Calculated properties

crystal, space group, theory, cell volume per atom [Å³/atom], measured
rhombohedral Cs2NaLuCl6 (cesium sodium lutetium chloride), R-3m, r²SCAN+rVV10, 29.9, -
orthorhombic RbCuGe2S5, P222_1, r²SCAN+rVV10, 21.9, -
tetragonal Ra2BiI (radium bismuth iodide), I4_1/amd, r²SCAN+rVV10, 49.7, -
Cs2LiAlF6, Fm-3m, PBE0, 15.5, -
orthorhombic UMnCN, Pnma, r²SCAN+rVV10, 11.6, -
hexagonal TiMnGe (titanium manganese germanide), P-62m, r2SCAN, 15.2, -
trigonal Cd(CN)2, P-3m1, r2SCAN, 18.0, -
orthorhombic KAuTe (potassium gold telluride), Pmma, rev-vdW-DF2, 35.7, KAuTe (P63/mmc): volume = 30.36 Å³/atom (diffraction)
KVB2O6, Cm, r2SCAN, 12.9, -
triclinic K2Ba2W3O12 (potassium barium tungsten oxide), P1, LDA, 18.9, -
orthorhombic Na2SrTiSe4 (sodium strontium titanium selenide), Fddd, PBE, 27.9, -
trigonal KFeGeO4, P321, r²SCAN+U, 16.7, -
TcO(SO4), C2/c, r2SCAN, 12.1, -
tetragonal KVO2 (potassium vanadium oxide), I-42d, r2SCAN, 15.5, -
cubic Tc(SeO3)2, Pa-3, r2SCAN, 14.8, -
triclinic Hg4O2BrF, P-1, r²SCAN+rVV10, 19.6, -
RbAg2VS4, P2, r²SCAN+rVV10, 27.2, -
tetragonal Y-Mn-Au compound YMn4Au3, P4/mmm, r2SCAN, 17.5, -
orthorhombic Ba2TaO3(BO3), Cmcm, r2SCAN, 15.4, -
CdI2-type VBr2, P-3m1, r2SCAN, 26.8, -
La3Au4Si4, Immm, r2SCAN, 21.2, -
orthorhombic Gd-Al compound Gd2Al, Pnma, r2SCAN, 27.0, -
Heusler Pd2MnAl, -, r2SCAN, 14.5, -
monoclinic BaGa2As2 (barium gallium arsenide), P2_1/c, r²SCAN+rVV10, 25.5, "volume = 25.62 Å³/atom (200 K, diffraction)"